Simulation summary

Calculations on a neutral Sn-on-Te antisite (6-fold site) in SnGe3Se2Te2 (Pm) (32-atom cell, from the pure elements) with PBEsol (remark: doubtful: it includes the strain energy of another functional's geometry) yield a defect formation energy of 1.41 eV.

Calculations on a (0 1 0) slab of orthorhombic W3Nb2 (Fmmm, No. 69) (4.5 Å film) with PBEsol yield a D(E) averaged from about 0.2 eV below to about 0.2 eV above EF of 1.171 states/eV per atom.

With PBE, we obtain for a (0 1 0) slab of orthorhombic Au2O3 (Fdd2, No. 43) (13.0 Å film) an ionization potential of 6.55 eV.

Calculations on the (100) surface of NaBiS2 (Fdd2) (10.2 Å film) with HSE06@PBE yield a conduction band minimum below the vacuum level of 3.85 eV.

Calculations on a (0001) slab of rhombohedral B6P (R-3m, No. 166) (7.9 Å film) with HSE06 yield a theoretical VBM–CBM gap of 2.11 eV. In the lab, bulk B6P (R-3m) shows a band gap of 3.35 eV.

With r2SCAN+D4, we obtain for a (11-20) slab of rhombohedral SbAs (R3m, No. 160) (6.1 Å film) (remark: doubtful: it includes the strain energy of another functional's geometry) a specific surface energy of 0.62 J/m^2.

Calculations on a sheet of ReSSe with PBEsol yield a length of lattice vector a of 3.075 Å, a ⟨dNN⟩ of 2.430 Å, a thickness d from the bottommost to the topmost atom of 3.425 Å and an average distance between Re and its 6 nearest neighbours of 2.470 Å.

With SevenNet-0 (machine-learned potential), we obtain for Ga substituting for Ge in GeSi3C3Sn (P3m1) (1 in 4) a substitution energy of 0.07 eV.

Calculations on a slab cut parallel to the (110) plane of ZrS (about 8 Å thick, with Te for the outermost S) with PW91 yield a D(E) averaged from about 0.2 eV below to about 0.2 eV above EF of 0.845 states/eV per atom.

With revPBE, we obtain for Sc2TaNbO8 (Immm) a theoretical VBM–CBM gap of 2.18 eV.

Calculations on a (11-20) slab of trigonal TlBaSiH (P3m1, No. 156) (4.5 Å film) with HSE06@PBE yield a theoretical smallest direct gap of 0.870 eV.

With PBEsol, we obtain for the (100) surface of CuSe2 (Pnnm) (9.9 Å film) a D(E) averaged from about 0.2 eV below to about 0.2 eV above EF of 0.582 states/eV per atom.

With PBEsol, we obtain for hexagonal V3NbTa2N6 (P-6, No. 174) an atomic volume of 10.3 Å³/atom.

Calculations on the (11-20) surface of InAlSbBi (R3m) (9.2 Å film) with PBE yield a specific surface energy of 0.36 J/m^2.

With PBEsol, we obtain for KPt2Se3 (R-3m) an atomic volume of 25.1 Å³/atom.

Calculations on a substitutional sodium impurity at the magnesium site (site 1 of 2) in trigonal Mg2SiO4 (P-3m1, No. 164) (25% Na) with PBE yield a theoretical widest DOS gap near the Fermi level EF of 4.743 eV and a theoretical energy gap between occupied and unoccupied states of 0.000 eV. In the lab, undoped Mg2SiO4 (forsterite, olivine, Pnma) shows a band gap of 8.8 eV (approximate).

Calculations on a neutral Ga vacancy in GaAl2P2Sb (P3m1) (24-atom cell, from the pure elements) with MACE-MPA-0 (machine-learned potential) yield a defect formation energy of 2.87 eV.

Calculations on a (1 0 0) slab of tetragonal GeSi2C2Sn (I-4m2, No. 119) (5.2 Å film) with PBEsol yield a specific surface energy of 1.48 J/m^2.

With PBE+D3(BJ), we obtain for a sheet of HfSeTe (P2/m) (2 layers) a cleaving energy of 0.47 J/m^2.

Calculations on cubic In4ZnMgO8 (F-43m, No. 216) with AM05 yield an incompressibility of 137 GPa.

With LDA, we obtain for a substitutional sulfur impurity at the antimony site in cubic Ca3NSb (Pm-3m, No. 221) (1 in 7) (remark: doubtful: it includes the strain energy of another functional's geometry) a substitution energy of -0.07 eV.

With rev-vdW-DF2, we obtain for rhombohedral Hf2YB6 (R-3m, No. 166) an atomic volume of 10.5 Å³/atom.

Calculations on the (11-20) surface of LaYO3 (P3m1) (5.7 Å film) with WC (remark: doubtful: it includes the strain energy of another functional's geometry) yield a specific surface energy of 1.39 J/m^2.

Calculations on ZrNCl (R-3m) with PET-OMAD-S+D3(BJ) (machine-learned potential) yield an atomic volume of 16.3 Å³/atom. In experiments on it, the volume is 17.29 Å³/atom (diffraction).